Computed values

According to rigid-ion Morse (force field), Ti2GeO6 (space group #21) (remark: doubtful: the cell and its end members may not have kept one structure) has an E_mix (ref. TiO2 and GeO2, both P6222) of 0.876 meV per atom.
At the r²SCAN+rVV10 level, the (110) surface of zinc-blende GaP (space group F-43m) (7.8 Å film) shows an ionization energy of 5.6 eV. As measured, it has an ionisation energy of 5.95 eV ((110) face).